Computed values

## ordered In₀.₈Al₀.₂P (space group Imm2)
rVV10 results
calculated band gap: 0.70 eV
experiment: In0.8Al0.2P (P63mc): band gap = 1.8 eV (nanostructure, 300 K, broad cathodoluminescence peak assigned to the shell)

## CdZn₃S₂Se₂ (space group P3m1), keeping the MgZn₃S₂Se₂ lattice
vdW-DF2 results
calculated band gap: 0.54 eV

## Li5TaO5 (space group C2/m)
HSE06@PBE results
calculated band gap: 5.60 eV

## Hf₃W₃C₅ (space group Cm)
DFT (PBE) results
calculated band gap: 0.00 eV

## Hf₂Zr₂NbC₃N₂ (space group Imm2)
DFT (PBEsol) results
calculated band gap: 0.00 eV

## rutile titanium(IV) oxide (space group P4₂/mnm), ε_biax = +3% in the (001) plane
GFN1-xTB (tight binding) results
calculated band gap: 1.56 eV
experiment: unstrained TiO2 (rutile, P42/mnm): band gap = 3.0 eV

## ordered CuIn₀.₅Al₁.₅ (space group Fmm2)
vdW-DF results
calculated band gap: 0.00 eV

## B2 VRu, ε_biax = -2% in the (001) plane
DFT (PBE) results
calculated band gap: 0.00 eV
experiment: unstrained VRu (CsCl type, Pm-3m): band gap = 0 eV (a metal, no gap)

## 3R-tungsten(IV) sulfide
HSE06@PBE results
calculated band gap: 1.48 eV
experiment: optical gap = 2.07 eV (3R)

## Sc₅InN₆ (space group P4/mmm)
PBE0 results
calculated band gap: 1.79 eV

## w-BN (space group P63mc)
PBE0@PBE results
calculated band gap: 7.24 eV
experiment: BN (hexagonal layered, P63/mmc): band gap = 6.08 eV (two-photon excitation spectroscopy)

## TiSn2S6 (space group P-3m1)
DFT-LDA results
calculated band gap: 0.30 eV

## NaLaTi2O6 (space group I-42m), +2.4% biaxial strain in the (100) plane
GW (G₀W₀@PBE) results
calculated band gap: 3.26 eV

## AuAgIn₆ (space group R-3m)
DFT (PBEsol) results
calculated band gap: 0.00 eV

## YAlO3 (space group R-3c), -3.6% uniaxial strain along [0001]
GW (G₀W₀@PBE) results
calculated band gap: 6.87 eV

## pyrophanite (manganese metatitanate), +2% [0001] uniaxial strain
PBE+U results
calculated band gap: 2.43 eV